PtCoCuAl (P4mm) | PBEsol | magnetization M: 0.3 μB/atom
Cr₂Cs₆O₅ (Cm), +1% uniaxial strain along [100] | PBE | magnetization M: 0.3 μB/atom
NiCo₄Fe₅ (P4/mmm) | PBEsol | magnetization M: 2.2 μB/atom; vs experiment: NiCo4Fe5 (alloy, Im-3m): saturation moment per atom = 2.126 μB (300 K, VSM saturation at room temperature)
CeVO3 (Pm-3m) | TPSS (remark: doubtful) | magnetization M: 0.6 μB/atom